How well do first-principles methods describe C6H9NO7S (P-1)?

### Volume
| source | value | notes |
|---|---|---|
| r2SCAN+rVV10 | 10.07 Å³/atom | calculated |
| experiment | 10.75 Å³/atom | 93 K, diffraction |